DFT results

compound  space group  functional  remark  computed bandgap [eV]  measured
LaAg(CO3)2  Pmc21  PBE0  -  5.0  -
Zn2SnO4  I-42d  r2SCAN+rVV10  -  1.4  -
Nd2PtO4  Cmce  DFT-r2SCAN  4f levels left out  0.9  -
barium zinc sulfide Ba2ZnS3  Pnma  DD-r2SCANH with spin-orbit coupling  -  3.5  band gap 3.18 eV (powder, optical absorption spectrum)